| Formula | Space group | System | Method | Volume [Å³/atom] | lab value |
|---|---|---|---|---|---|
| WO3 | Pbcn | - | DFT-HSE06 | 14 | WO3 (P21/c): volume = 13.22 Å³/atom (diffraction) |
| Ba2Au2Sn | Immm | - | DFT-PBEsol | 29 | - |
| Cu5In | P2/m | - | DFT-r2SCAN | 13 | - |
| Ga4AlN4As | R3m | - | DFT-HSE06 | 13 | - |
| Cs2Pd2PtSe4 | Fmmm | biaxially strained by -0.75% in the (010) plane | DFT-PBEsol | 28 | - |
| Mg2NbPd3 | P4/mmm | biaxially strained by -1% in the (100) plane | vdW-DF | 17 | - |
| Ni3In2Au | P6/mmm | - | MACE-MPA-0 (machine-learned potential) | 17 | - |
| Ga2AlPSb2 | P3m1 | - | DFT-PBEsol | 26 | - |
| SrCu2O3 | Cmmm | at a pressure of 5 GPa | DFT-r2SCAN | 13 | - |
| LiYNiSi | F-43m | - | DFT-HSE06 | 15 | - |
| NiAg7 | Fm-3m | - | DFT-HSE06 | 17 | - |
| LiCu2SbS4 | I-4 | - | PET-OMat-S (machine-learned potential) | 20 | - |